DFT results

Calculations on orthorhombic As2 Ca1 Rh1 (Pnma) with r²SCAN+rVV10 yield an E_f of -0.90 eV per atom.

Calculations on orthorhombic Ga1 Ir1 O4 (Cmmm) with r2SCAN yield a maximum on-site magnetic moment of 0.70 μ_B, a μ_0M_s of 0.00 T, a modulus of the electron spin polarization P(E_F) of 0.00 % and an energy by which FM order is favored over the best competing order of -68.4 meV per magnetic atom.

With rev-vdW-DF2, we obtain for rhombohedral Bi2 Mg1 Te4 (R-3m) an atomic volume of 32.5 Å³/atom.

Calculations on monoclinic Cu2 Se2 Sn1 Te2 Zn1 (C2) with HSE06 yield a computed E_g^dir of 0.60 eV.

With PBEsol+DMFT at 600 K with no U on the anions, paramagnetic, at long wavelengths, we obtain for calcite-type FeBO3 (R-3c) a n(ω→0) from DMFT of 1.83. Experiment gives it a refractive index of 2.1 (calcite type, single crystal, at 525 nm).

Calculations on monoclinic Na1 S5 Ta1 (P21/c) with r²SCANh, of the electrons alone, at long wavelengths yield a birefringence magnitude of 0.511 and a refr. index of 2.380.

With HSE06 with spin-orbit coupling, we obtain for defect chalcopyrite mercury indium selenide a computed band-gap energy of 1.30 eV. As measured, HgIn2Se4 (I-4) has a band gap of 1.45 eV.

With strained cells' stresses (r²SCAN+rVV10), we obtain for tetragonal Ag2 Cd1 Sn1 Te4 (I-4) (temperature: 600, bands: hse06, carriers: electrons, doping: 19) a longitudinal elastic constant c_l (input to AMSET) of 61 GPa.

Calculations on Pt4Cu5Al (P-1) with r2SCAN yield a shear modulus μ of 63 GPa and a Young's modulus of elasticity of 171 GPa.

With the Boltzmann equation for a metal (r²SCAN, scaled by Ziman's formula, with PBEsol's spin-orbit correction), we obtain for tetragonal La2 O1 Sb1 (P4/nmm) a phonon contribution to the resistivity at 77 K from Ziman's formula with the r2SCAN functional and any spin-orbit coupling (SOC) correction of 8.31 micro-ohm cm.

With r²SCAN+rVV10, we obtain for stibnite antimony trisulfide (Pnma) an E_f of -0.32 eV per atom. Experiment gives it a formation enthalpy of -158 kJ/mol (orthorhombic).

Calculations on tetragonal Ba4 O1 Sb2 (I4mm) with Boltzmann equation in r²SCAN+rVV10 yield a relative coherence contribution to the lattice thermal conductivity at 300 K (dispersion-corrected r2SCAN) of 8.30 %, a max-to-min anisotropy ratio of the phonon thermal conductivity at 300 K from r²SCAN BTE calculations of 1.38, a worst-direction phonon thermal conductivity k_ph at 300 K (Boltzmann transport, r2SCAN) of 1.04 W m-1 K-1, a mean relative phonon linewidth at 300 K (dispersion-corrected r2SCAN) of 3.7 % and an isotropic average of the lattice thermal conductivity tensor at 300 K (Boltzmann transport, r2SCAN meta-GGA) of 1.30 W m-1 K-1.

Calculations on GaAl3As4 (P-43m) with DD-r²SCANH with spin-orbit coupling yield an offset of the lowest direct gap above the band gap computed with DD-r²SCANH of 0.17 eV.

With r2SCAN, we obtain for MnTi2O4 (Fd-3m) a computed band-gap energy of 0.00 eV.

With r²SCAN+rVV10, we obtain for orthorhombic Hg1 Mg2 Te3 (Imm2) (temperature: 300, grain: 20) a maximum directional lattice thermal conductivity at 300 K from the Boltzmann transport equation with r2SCAN of 2.04 W m-1 K-1, an isotopically pure average lattice thermal conductivity at 300 K (r2SCAN, BTE) of 1.67 W m-1 K-1, a Γ_4ph/Γ_total of heat-carrying phonons at 300 K (r2SCAN, BTE) of 28.8 %, a phonon mean free path at which the normalized cumulative κ_L reaches 0.5 (BTE with r2SCAN, T = 300 K) of 72.5 nm, a κ_L along a at 300 K (BTE, r2SCAN) of 2.04 W m-1 K-1 and a lattice contribution to the thermal conductivity along b at 300 K (Boltzmann transport, r2SCAN meta-GGA) of 1.40 W m-1 K-1.

With PBEsol, we obtain for hexagonal Mg5 Rh2 (P63/mmc) a magnetization M of 0.00 μB/atom.